1. monoclinic TlHSe in Pm: rev-vdW-DF2 average nearest-neighbor distance at the 14-coordinate Tl site 3.474 angstrom
2. CsVTe3 in C2221: rev-vdW-DF2 (remark: doubtful: it includes the strain energy of another functional's geometry) formation enthalpy -0.57 eV atom⁻¹
3. cubic CuBeP in F-43m: r²SCANh computed minimum vertical band gap 2.319 eV
4. rhombohedral Zn2IrSr in R3m, -3% biaxial strain in the (0001) plane: r²SCAN strain perpendicular to the (0001) plane 1.787 %
5. Ga3AlP2As2 in Fmm2, +1.8% shear strain between [010] and [001]: r²SCAN total (electronic + ionic) dielectric constant 11.7
6. CsGaTe2 in C2: PBEsol formation enthalpy -0.67 eV atom⁻¹
7. tetragonal AlAg in P4/mmm: LDA volume per atom 15.8 Å³ per atom [expt.: AlAg (R-3m): volume = 17.18 Å³/atom (diffraction)]
8. Cs2RbBr3 in P-3m1: PBEsol total (electronic + ionic) dielectric constant 5.6
9. tetragonal Ni2RuMo in I4/mmm: LAK formation enthalpy 0.10 eV atom⁻¹
10. SrY2O4 in Fd-3m: PBEsol mean electronic dielectric constant ε_∞ 3.796, directionally averaged long-wavelength refractive index 1.948, n_e − n_o 0.000
11. Mg2Zn2Se3Te in Cm: HSE06 computed E_g 2.43 eV
12. cubic Ga4InMgO8 in F-43m: PBEsol (remark: without LO-TO splitting) highest Γ-point phonon frequency 631 1/cm